DFT results

When MoCu₂Br₆ (R3̄, #148) is calculated with LDA, the magnetic moment is 0.22 μB per atom.
We ran PET-MAD-S 1.6 (machine-learned potential) on Mg4ZnCu3 (P4/mmm) and found that its ΔH_f is -0.08 eV/atom.
We ran BLYP on bcc niobium metal (under uniaxial strain of -1.5% in the [001] direction) and found that its ρλ figure of merit for basal-plane transport is 4.017 10⁻¹⁶ Ω m², its ρ × λ parallel to the c axis is 3.942 10⁻¹⁶ Ω m², its strain-induced change in total energy is 1.819 meV atom⁻¹ and its uniaxial stress (tension positive) is -1.687 GPa.
We ran LDA on NbRuIrCu (Pmmm) and found that its mean density of states in a window of roughly ±0.2 eV centred on E_F is 0.921 states/eV per atom and its avg. Fermi velocity v_F is 2.879 10⁵ m/s.
When SnMg₃Te₄ (P4/mmm, #123) is calculated with PET-OMat-S (machine-learned potential), the wavenumber of the lowest-lying optical phonon at the Brillouin zone centre (negative if imaginary) is 36.26 cm^-1.
We ran GGA-PBEsol on Mg₇CaO₈ (P3m1, #156) and found that its incompressibility is 97 GPa.
When AgPtIn₂ (P4/mmm, #123) is calculated with GGA-PBEsol (remark: without LO-TO splitting), the highest Γ-point phonon frequency is 160 cm^-1.
We ran AM05 on Ga₂AuLa (R3̄m, #166) (ε_biax = -1.5% in the (0001) plane) and found that its volume is 21.1 Å³/atom.
When c-boron arsenide is calculated with LDA, the volume is 13.4 Å³/atom. When BAs (F-43m) is measured, the volume is 13.63 Å³/atom (diffraction).
We ran AM05 on CrB-type yttrium monosilicide (Cmcm, #63) and found that its mean density of states in a window of roughly ±0.2 eV centred on E_F is 0.533 states/eV per atom and its avg. Fermi velocity v_F is 4.234 10⁵ m/s.
When SrYZn2Ga2 (P-3m1) is calculated with LDA, the volume is 20.9 Å³/atom.
We ran GGA-PBEsol on Li₃Zn (I4/mmm, #139) (keeping the ZnAl₃ lattice) and found that its phonon resistivity ρ_ph perpendicular to c at room temperature is 12.31 μΩ-cm, its 300 K lattice-scattering resistivity along c is 12.99 μΩ-cm, its EPC constant λ is 0.495 and its electron mean free path λ (300 K) is 7.738 nm.
When Zr2GaN (R3m) is calculated with MACE-MPA-0 (machine-learned potential) (remark: without LO-TO splitting), the highest Γ-point phonon frequency is 396 cm^-1.
When CaSrRa₂Br₈ (C2/m, #12) (under uniaxial strain of +1% in the [010] direction) is calculated with HISS, the volume is 36.3 Å³/atom.
We ran HSE06 on Al₄InN₄As (R3m, #160) (remark: doubtful) and found that its mean density of states in a window of roughly ±0.2 eV centred on E_F is 0.053 states/eV per atom.
When PtInF6 (C2/m) is calculated with optB88-vdW (remark: doubtful: the average over energy may be far from the value at the Fermi level itself, and can even change the other way), the mean density of states in a window of roughly ±0.2 eV centred on E_F is 0.557 states/eV per atom.